First-principles data

Task: estimate the PBE result for the (110) surface of stishovite (SiO2) in P42/mnm, tetragonal (film thickness 9.0 Å).
Answer: calculated energy band gap 3.4 eV
Experimentally, bulk SiO2 (P42/mnm) has an optical gap of 8.75 eV (single crystal, 290 K, optical absorption threshold).

Task: estimate the HSE06@PBE result for an atomically thin sheet of MgAu2SiS4 in Pmn21, orthorhombic (1 ML) (remark: doubtful: the step to a band edge, which was taken from another method's bands, may not hold here).
Answer: calculated energy band gap 2.7 eV

Q: What does HSE06 give for Hf2ZrVN4 (hafnium zirconium vanadium nitride) in Cmmm, orthorhombic?
A: The calculated energy band gap is 0.0 eV.

Task: estimate the r2SCAN+rVV10 result for an atomically thin sheet of WMoO6 (tungsten molybdenum oxide) in Pmc21, orthorhombic (layer count 2).
Answer: calculated energy band gap 1.0 eV